DFT results

Task: estimate the GFN1-xTB (tight binding) result for B₄SbAsP₂ in Pm, no. 6 (shear strain of +1.5% between the [010] and [001] directions).
Answer: calculated E_g (direct) 1.641 eV

Task: estimate the HSE result for intermetallic Hf₃Ti₂In₃ in Immm, no. 71 (shear strain of +3.6% between the [001] and [100] directions).
Answer: DOS near E_F (about ±0.2 eV) 0.528 states/eV per atom, ΔE vs. the undeformed cell 6.214 meV atom⁻¹ and shearing stress 2.714 GPa

Task: estimate the PET-OMat-S+D3(BJ) (machine-learned potential) result for cadmium gallium tin arsenide (CdGa₂SnAs₄) in I4̄2m, no. 121.
Answer: C44 33.46 GPa, isotropic Poisson ratio (VRH) 0.315, longitudinal sound velocity v_l (polycrystalline) 4.132 km s⁻¹, polycrystalline shear wave velocity 2.146 km s⁻¹ and Θ_D (elastic) 242.8 K

Task: estimate the HISS+SOC result for potassium oxide (K₂O) in R3̄m, no. 166 (remark: doubtful).
Answer: directionally averaged hole effective mass (harmonic mean) 5.093 m0

Q: What does GGA-PBEsol give for CuIn2Bi in R3m (+2.4% biaxial strain in the (0001) plane) (remark: doubtful)?
A: The ΔE vs. the undeformed cell is 6.022 meV atom⁻¹.

Task: estimate the HSE result for cubic perovskite calcium titanate.
Answer: calculated E_g (direct) 3.940 eV
In experiments on CaTiO3 (orthorhombic perovskite, Pnma), the smallest direct gap is 3.5 eV (Gamma-Gamma, approximate).

Task: estimate the GGA-PBEsol result for barium zirconium lead oxide (BaZrPbO₅) in C2/c, no. 15.
Answer: electron band mass 0.35 m0

Task: estimate the PET-OMat-S (machine-learned potential) result for aluminum cobalt fluoride (AlCoF₆) in R3̄, no. 148.
Answer: C44 52.58 GPa, isotropic Poisson ratio (VRH) 0.084, longitudinal sound velocity v_l (polycrystalline) 4.999 km s⁻¹, polycrystalline shear wave velocity 3.369 km s⁻¹ and Θ_D (elastic) 479.1 K

Q: What does DD-RSH-CAM give for InAl₅P₂As₄ in P3m1, no. 156 (1 GPa)?
A: The calculated E_g (direct) is 1.970 eV.

Task: estimate the HSE result for Al6N5As in R3 (-0.5% biaxial strain in the (0001) plane).
Answer: calculated E_g (direct) 3.302 eV, directionally averaged hole effective mass (harmonic mean) 0.868 m0, ΔE vs. the undeformed cell 0.767 meV atom⁻¹ and mean in-plane normal stress in the tension-positive convention -2.006 GPa

Task: estimate the SevenNet-l3i5 (machine-learned potential) result for aluminum lead zirconium oxide (Al₂PbZrO₆) in R3, no. 146 (R3 ordered phase, 54% dissimilar pairs).
Answer: formation energy from the elements -2.6 eV/atom

Task: estimate the r²SCAN result for SiPd2 in I4/mmm (+2.25% shear strain between [100] and [001]).
Answer: calculated bandgap 0.0 eV
Experiment gives unstrained SiPd2 (P-62m) a band gap of 0 eV (a metal, no gap).

Task: estimate the rev-vdW-DF2 result for Pd2CuSn in P4/mmm.
Answer: bulk modulus K 138 GPa

Q: What does GGA-PBEsol give for Y₂WMoGe₂C in Cm, no. 8 (fixed Y₂WMoSi₂C cell)?
A: The DOS near E_F (about ±0.2 eV) is 0.252 states/eV per atom.

Task: estimate the WC result for CuAl2-type dichromium boride ((001)-plane biaxial strain: -1%).
Answer: DOS near E_F (about ±0.2 eV) 0.847 states/eV per atom

Task: estimate the rev-vdW-DF2 result for Ga₂SSe₂ in P3̄m1, no. 164.
Answer: DOS near E_F (about ±0.2 eV) 0.372 states/eV per atom

Q: What does PET-OMat-S (machine-learned potential) give for KScTe4 in P4/nbm?
A: The bulk modulus K is 28 GPa.

Q: What does GW (G₀W₀@PBE) give for C₆H₆BFO₂ in P2₁/c, no. 14 ((010)-plane biaxial strain: +1%)?
A: The calculated E_g (direct) is 6.440 eV.

Q: What does PET-OMAD-S (machine-learned potential) give for hafnium zirconium tantalum nitride (Hf₃Zr₃Ta₂N₂) in Fmmm, no. 69?
A: The polycrystalline shear modulus in the Voigt-Reuss-Hill approximation is 70.47 GPa, the VRH Young's modulus is 183.1 GPa, the isotropic Poisson ratio (VRH) is 0.299, the longitudinal sound velocity v_l (polycrystalline) is 4.628 km s⁻¹, the polycrystalline shear wave velocity is 2.478 km s⁻¹ and the Θ_D (elastic) is 318.3 K.

Q: What does DFT-LDA give for Pd3Sn in Fm-3m?
A: The mean atomic volume is 15 Å³ per atom.
When Pd3Sn (Pm-3m) is measured, the volume is 15.71 Å³/atom (diffraction).

Q: What does PET-OMat-S (machine-learned potential) give for Rh7In in Fm-3m (remark: without LO-TO splitting)?
A: The highest Γ-point phonon frequency is 247 cm⁻¹.

Task: estimate the r²SCAN result for calcium vanadium chromium boride (CaVCrB₆) in Imm2, no. 44 ((001)-plane biaxial strain: -0.8%).
Answer: lattice parameter a 3.029 Å, unit-cell edge length b 6.633 Å, c 8.312 Å, mass density 4.135 g/cc, average nearest-neighbor distance ⟨d_NN⟩ 1.955 Å and minimum first-shell distance around V 2.149 Å

Task: estimate the GGA-PBEsol result for intermetallic Mn₂Mo₃Pt₂Ni₃ in P4/mmm, no. 123 ((110)-plane biaxial strain: +2%).
Answer: calculated bandgap 0.0 eV

Task: estimate the r²SCAN result for Cd₅SeTe₄ in I4̄m2, no. 119.
Answer: electron band mass 0.09 m0

Task: estimate the r²SCAN result for CdSc₄Sb₄Se in R3m, no. 160.
Answer: formation energy from the elements -0.7 eV/atom

Task: estimate the HSE result for AgPbSeF in P4/nmm (+2% biaxial strain in the (001) plane, other dimensions held).
Answer: calculated E_g (direct) 2.309 eV, ΔE vs. the undeformed cell 6.121 meV atom⁻¹ and mean in-plane normal stress in the tension-positive convention 2.583 GPa

Q: What does HSE give for lithium cadmium gallium sulfide (LiCd₂GaS₄) in I4̄, no. 82 (fixed LiCd₂GaSe₄ cell)?
A: The calculated bandgap is 2.5 eV.

Task: estimate the HSE result for Zn2SbNi3O8 in R-3m (remark: not the ground state).
Answer: DOS near E_F (about ±0.4 eV) 0.129 states/eV per atom, spin polarisation in the vicinity of the Fermi level 100 % and maximum local spin moment 1.564 μB

Task: estimate the HSEsol result for CsRbRuCl4Br2 in I-4m2.
Answer: magnetic moment per atom 0.2 μB per atom

Q: What does r²SCAN give for Sc6C in P-31m?
A: The lattice parameter a is 5.758 Å, the c is 5.451 Å, the mass density is 2.989 g/cc and the average nearest-neighbor distance ⟨d_NN⟩ is 2.260 Å.

Task: estimate the HSE result for europium tin zinc telluride (Eu₃SnZnTe₅) in R3m, no. 160 ((0001)-plane biaxial strain: +1.5%).
Answer: magnetic moment per atom 2.1 μB per atom

Task: estimate the r2SCANh result for In₂SnGeO₇ in Cm, no. 8.
Answer: calculated E_g (direct) 3.361 eV